{"formula": "PtPdS4", "sg": "C2/m", "xc": "r2SCAN+D3(BJ)", "lattice parameter a [Å]": 11.14, "cell length b [Å]": 3.517, "c [Å]": 6.088}
{"formula": "I6MnSbTl", "sg": "P312", "xc": "r²SCAN", "lattice parameter a [Å]": 7.643, "c [Å]": 7.615}
{"formula": "lead tin sulfide Pb4SnS5", "sg": "I4/m", "xc": "HSE", "lattice parameter a [Å]": 9.393, "c [Å]": 5.937, "volumetric mass density [g/cc]": 7.024, "⟨dNN⟩ [Å]": 2.942, "closest atom–atom distance [Å]": 2.923}
{"formula": "BeCdGe2P4", "sg": "I-4", "case": "point defect Ga_Ge (site 1 of 2), 1 in 10", "xc": "r²SCAN", "lattice parameter a [Å]": 5.442, "c [Å]": 10.74, "average distance from the dopant site to its 4 nearest neighbors [Å]": 2.375, "ΔV_atom/V_atom [%]": -0.034}
{"formula": "Hg4Se3Te3Zn2", "sg": "P3m1", "case": "point defect Ga_Zn (next to 4 Se), 1 in 6", "xc": "r²SCAN", "lattice parameter a [Å]": 4.418, "c [Å]": 21.60, "average distance from the dopant site to its 4 nearest neighbors [Å]": 2.629, "ΔV_atom/V_atom [%]": 0.866}
{"formula": "indium gallium antimonide InGa6Sb7", "sg": "R3m", "xc": "r²SCAN", "lattice parameter a [Å]": 4.379, "c [Å]": 75.18}
{"formula": "Fe2NiB2", "sg": "P4/mbm", "case": "Co substituting for Fe, 1 in 16", "xc": "GGA-PBEsol", "lattice parameter a [Å]": 5.303, "c [Å]": 2.930, "average distance from the dopant site to its 6 nearest neighbors [Å]": 2.136, "ΔV_atom/V_atom [%]": -0.048}
{"formula": "CaY3Al8", "sg": "R3m", "case": "Ga substituting for Al (site 3 of 4), 1 in 32", "xc": "r²SCAN", "lattice parameter a [Å]": 5.571, "c [Å]": 27.26, "average distance from the dopant site to its 6 nearest neighbors [Å]": 2.790, "ΔV_atom/V_atom [%]": -0.177}
{"formula": "hafnium germanide Hf3Ge2", "sg": "P4/mbm", "case": "point defect Ta_Hf (6-fold site), 8.33% Ta", "xc": "r²SCAN", "lattice parameter a [Å]": 7.098, "c [Å]": 3.673, "average distance from the dopant site to its 6 nearest neighbors [Å]": 2.759, "ΔV_atom/V_atom [%]": -1.300}
{"formula": "intermetallic TaW3Mo8", "sg": "Immm", "xc": "r²SCAN", "lattice parameter a [Å]": 4.477, "cell length b [Å]": 8.950, "c [Å]": 9.502, "volumetric mass density [g/cc]": 13.08, "⟨dNN⟩ [Å]": 2.724, "closest atom–atom distance [Å]": 2.711}
{"formula": "RhPd3Ge4", "sg": "Pm", "xc": "r²SCAN", "lattice parameter a [Å]": 5.731, "cell length b [Å]": 3.511, "c [Å]": 6.293}
{"formula": "titanium oxide Ti3O4", "sg": "I4/mmm", "case": "point defect N_O (4-fold site), 1 in 20", "xc": "r²SCAN", "lattice parameter a [Å]": 4.128, "c [Å]": 8.165, "average distance from the dopant site to its 4 nearest neighbors [Å]": 1.979, "ΔV_atom/V_atom [%]": 0.284}
{"formula": "ordered Ga0.25Al0.75As0.75Sb0.25", "sg": "Amm2", "case": "point defect In_Ga, 12.5% In", "xc": "HSE", "lattice parameter a [Å]": 4.115, "cell length b [Å]": 8.235, "c [Å]": 11.64, "average distance from the dopant site to its 4 nearest neighbors [Å]": 2.654, "ΔV_atom/V_atom [%]": 0.601}
{"formula": "Sr3Ga2Al2", "sg": "C2/m", "case": "Zn substituting for Al, 1 in 8", "xc": "r²SCAN", "lattice parameter a [Å]": 12.05, "cell length b [Å]": 4.455, "c [Å]": 8.584, "average distance from the dopant site to its 3 nearest neighbors [Å]": 2.578, "ΔV_atom/V_atom [%]": -0.501}
{"formula": "Cu2F2SSeSr2", "sg": "P4mm", "xc": "r²SCAN", "lattice parameter a [Å]": 3.991, "c [Å]": 8.771}
{"formula": "scandium sulfide Sc2S3", "sg": "Fddd", "case": "point defect As_S (site 1 of 2), 1 in 24", "xc": "r²SCAN", "lattice parameter a [Å]": 7.378, "cell length b [Å]": 10.49, "c [Å]": 22.18, "average distance from the dopant site to its 4 nearest neighbors [Å]": 2.705, "ΔV_atom/V_atom [%]": 0.506}
{"formula": "D03 Fe3Si", "case": "point defect As_Fe (next to 4 Fe and 4 Si), 1 in 24", "xc": "r²SCAN", "lattice parameter a [Å]": 5.676, "average distance from the dopant site to its 8 nearest neighbors [Å]": 2.590, "ΔV_atom/V_atom [%]": 2.965}
{"formula": "As4BeGe2Zn", "sg": "I-42m", "xc": "r²SCAN", "lattice parameter a [Å]": 5.542, "c [Å]": 10.97}
{"formula": "monoclinic Ag2CO3", "case": "point defect Mo_Ag, 1 in 12", "xc": "r²SCAN", "lattice parameter a [Å]": 3.200, "cell length b [Å]": 9.722, "c [Å]": 4.903, "average distance from the dopant site to its 3 nearest neighbors [Å]": 2.179, "ΔV_atom/V_atom [%]": 1.193}
{"formula": "magnesium zinc sulfide MgZn2S3", "sg": "I-4m2", "xc": "GGA-PBEsol", "lattice parameter a [Å]": 3.848, "c [Å]": 16.44, "volumetric mass density [g/cc]": 3.428, "⟨dNN⟩ [Å]": 2.347, "closest atom–atom distance [Å]": 2.330}
{"formula": "ordered HfTa2.75Nb0.25C3", "sg": "R3m", "xc": "r²SCAN", "lattice parameter a [Å]": 6.322, "c [Å]": 30.79}
{"formula": "intermetallic Ti3Pd5", "sg": "P4/mmm", "case": "point defect As_Ti (next to 10 Pd and 4 Ti), 16.7% As", "xc": "r²SCAN", "lattice parameter a [Å]": 3.263, "c [Å]": 11.55, "average distance from the dopant site to its 14 nearest neighbors [Å]": 2.903, "ΔV_atom/V_atom [%]": -0.185}
{"formula": "In4Ga2AsSb5", "sg": "P3m1", "xc": "r²SCAN", "lattice parameter a [Å]": 4.472, "c [Å]": 22.17}
{"formula": "Al6PAs5", "sg": "C222", "case": "Sn substituting for As (site 1 of 3), 1 in 10", "xc": "r²SCAN", "lattice parameter a [Å]": 5.653, "cell length b [Å]": 17.25, "c [Å]": 5.665, "average distance from the dopant site to its 4 nearest neighbors [Å]": 2.622, "ΔV_atom/V_atom [%]": 2.407}
{"formula": "ZrTa3C4", "sg": "C2/m", "case": "W substituting for Ta (site 1 of 2), 8.33% W", "xc": "r²SCAN", "lattice parameter a [Å]": 10.59, "cell length b [Å]": 3.190, "c [Å]": 5.534, "average distance from the dopant site to its 6 nearest neighbors [Å]": 2.254, "ΔV_atom/V_atom [%]": -0.430}
{"formula": "double perovskite CrMn2O6Sb", "xc": "r²SCAN", "remark": "not the ground state", "lattice parameter a [Å]": 5.219, "cell length b [Å]": 5.371, "c [Å]": 9.182, "measured": "a = 5.218, b = 5.371 Å (300 K, neutron powder diffraction, on the paper's own axes)"}
{"formula": "hafnium vanadium oxide HfVO4", "sg": "C2/m", "case": "point defect Al_V, 1 in 6", "xc": "HSE", "lattice parameter a [Å]": 12.59, "cell length b [Å]": 3.843, "c [Å]": 6.657, "average distance from the impurity site to its closest neighbour [Å]": 1.760, "ΔV_atom/V_atom [%]": -0.856}
{"formula": "ordered FeGa0.5Al0.5", "sg": "P4/mmm", "xc": "GGA-PBEsol", "lattice parameter a [Å]": 4.017, "c [Å]": 2.862}
{"formula": "ordered In0.5Ga0.25Al0.25As", "sg": "R3m", "xc": "r²SCAN", "lattice parameter a [Å]": 4.163, "c [Å]": 40.93}
{"formula": "Pb3S2Se4Sn3", "sg": "P-3m1", "case": "point defect Al_Sn (site 1 of 2), 1 in 12", "xc": "r²SCAN", "lattice parameter a [Å]": 4.262, "c [Å]": 20.80, "average distance from the dopant site to its 6 nearest neighbors [Å]": 2.645, "ΔV_atom/V_atom [%]": -0.706}
{"formula": "AlBGa2P4", "sg": "P3m1", "xc": "r²SCAN", "lattice parameter a [Å]": 3.691, "c [Å]": 12.34}
{"formula": "CrVO4-type O4PTl", "case": "point defect Sn_Tl, 1 in 6", "xc": "r²SCAN", "lattice parameter a [Å]": 5.424, "cell length b [Å]": 8.145, "c [Å]": 7.130, "average distance from the dopant site to its 6 nearest neighbors [Å]": 2.074, "ΔV_atom/V_atom [%]": 0.017}